Calculated properties

hexagonal MoP | PBE | elastic-constant Debye temperature TD: 580.9 K [expt.: Debye temperature = 573 K (hexagonal WC-type, single crystal, calorimetric, specific heat)]
ordered EuCd₀.₅Zn₀.₅ (P4/mmm, no. 123), at 2 GPa | r2SCAN (remark: doubtful) | electronic density of states near the Fermi level (within about 0.2 eV): 1.206 states/eV per atom | avg. Fermi velocity vF: 2.503 10⁵ m/s | near-EF spin polarization: 59.35 %
Cd₃Se₂Te (Cmc2₁, no. 36), -1.2% uniaxial strain along [100] | HSE06@PBE | theoretical band gap: 1.43 eV
ordered Ge₀.₈₇₅Si₀.₁₂₅ (P3m1, no. 156), -0.5% biaxial strain in the (0001) plane | PBE | strain energy Es: 0.476 meV atom⁻¹ | mean in-plane stress (negative in compression): -0.802 GPa
Zr2NbN3 (P-3m1) | PET-MAD-S 1.6 (machine-learned potential) | V/N: 11.7 Å^3/atom
HgF (I4/mmm, no. 139) | rev-vdW-DF2 | theoretical band gap: 1.37 eV
ordered Sr₀.₅Ca₀.₅O (R3̄m, no. 166) | PBE | elastic-constant Debye temperature TD: 516.1 K
SnZrBa₂O₆ (P4/mmm, no. 123) | SevenNet-l3i5 (machine-learned potential) | G_VRH: 89.26 GPa | E_VRH: 222.3 GPa | νH: 0.245 | aggregate compressional wave velocity VP: 6.424 km s⁻¹ | polycrystalline transverse sound velocity: 3.732 km s⁻¹ | elastic-constant Debye temperature TD: 499.4 K
zinc-blende AlN, -1% biaxial strain in the (111) plane | WC | electron effective mass: 0.36 mₑ
SnWO5 (Amm2) | vdW-DF | V/N: 15.1 Å^3/atom
ordered Hf₀.₅Ti₁.₅N (Pmn2₁, no. 31) | r2SCAN | V/N: 13.1 Å^3/atom
WZrO₅ (I4mm, no. 107) | MACE-MPA-0 (machine-learned potential) | lowest optical-branch frequency at the BZ center (negative for an imaginary mode): -147.4 1/cm
MgGeSn₂O₆ (R3, no. 146) | mBJ | theoretical band gap: 2.58 eV
PdPtSi₂ (Pmn2₁, no. 31), -1.5% uniaxial strain along [010] | r2SCAN | electronic density of states near the Fermi level (within about 0.2 eV): 0.220 states/eV per atom | strain energy Es: 2.529 meV atom⁻¹ | σ_uniaxial (tensile > 0): -3.475 GPa
SnZnO₃ (R32, no. 155) | rigid-ion Morse (force field) | V/N: 11.1 Å^3/atom
Mo₃Mn (R3̄m, no. 166) | PBE | V/N: 14.8 Å^3/atom
Hg₂SnCdTe₄ (Pmmm, no. 47) | PET-MAD-S 1.6 (machine-learned potential) | G_VRH: 19.22 GPa | E_VRH: 50.86 GPa | νH: 0.323 | aggregate compressional wave velocity VP: 3.010 km s⁻¹ | polycrystalline transverse sound velocity: 1.540 km s⁻¹ | elastic-constant Debye temperature TD: 166.7 K
Ti₂Ta₄C₃N₃ (P6̄2m, no. 189) | r2SCAN | electronic density of states near the Fermi level (within about 0.4 eV): 0.668 states/eV per atom
Hf₂ThO₆ (P3̄1m, no. 162) | PBEsol (remark: doubtful) | hole eff. mass (directional harmonic avg.): 1.863 mₑ
PdPtSi₄ (R3̄m, no. 166) | RPBE | electronic density of states near the Fermi level (within about 0.2 eV): 0.455 states/eV per atom
ordered W₀.₅Mo₀.₅O₃ (P4/n, no. 85) | RPBE (remark: doubtful: it includes the strain energy of another functional's geometry) | formation energy from the elements: -1.91 eV/atom
ordered In₀.₇₅Ga₀.₂₅Se (P3m1, no. 156), -0.5% biaxial strain in the (11-20) plane | PBE+D3(BJ) | out-of-plane strain normal to (112̄0): 0.261 %
GaIn₂ScO₆ (R3, no. 146), +1.5% biaxial strain in the (0001) plane | MACE-MPA-0 (machine-learned potential) | strain energy Es: 5.418 meV atom⁻¹ | mean in-plane stress (negative in compression): 4.789 GPa
ordered Sr₀.₅Ca₀.₅SnO₃ (P4/mmm, no. 123) | TASK (remark: doubtful) | hole eff. mass (directional harmonic avg.): 0.985 mₑ
Sc6BN7 (C2/m) | r²SCAN+rVV10 | hole eff. mass (directional harmonic avg.): 0.371 mₑ
ordered GeS₀.₂₅Se₀.₅Te₀.₂₅ (Pm, no. 6), +1.5% uniaxial strain along [100] | LDA | theoretical band gap: 0.70 eV
ordered Si₀.₅Ge₀.₅ (P3m1, no. 156), +1.2% uniaxial strain along [11-20] | PET-OMat-S (machine-learned potential) | lowest optical-branch frequency at the BZ center (negative for an imaginary mode): 57.82 1/cm
paraelectric TaLiO₃ | PBE | theoretical band gap: 3.33 eV [expt.: TaLiO3 (R3c): band gap = 4.7 eV]
TaWCo6 (P4/mmm) | PET-OMat-S (machine-learned potential) | formation energy from the elements: -0.15 eV/atom
ordered Sn₀.₁₂₅Si₀.₃₇₅Ge₀.₅ (Cm, no. 8), +0.75% biaxial strain in the (100) plane | r2SCAN | cell parameter a: 14.97 angstrom | cell length b: 4.030 angstrom | c lattice constant: 7.004 angstrom | ρ: 4.386 g/cc | mean nearest-neighbor separation: 2.439 angstrom | minimum first-shell distance around Ge: 2.410 angstrom
ordered Ta₀.₅Nb₀.₅SF₂ (P4/mmm, no. 123) | PBEsol | cell parameter a: 4.051 angstrom | c lattice constant: 9.344 angstrom | ρ: 4.483 g/cc | mean nearest-neighbor separation: 2.099 angstrom | minimum first-shell distance around Nb: 2.026 angstrom | longest Nb bond length in the first coordination shell: 2.026 angstrom
WNb3Se7Te (P3m1), +1.5% biaxial strain in the (0001) plane | PBE+D3(BJ) | V/N: 21.9 Å^3/atom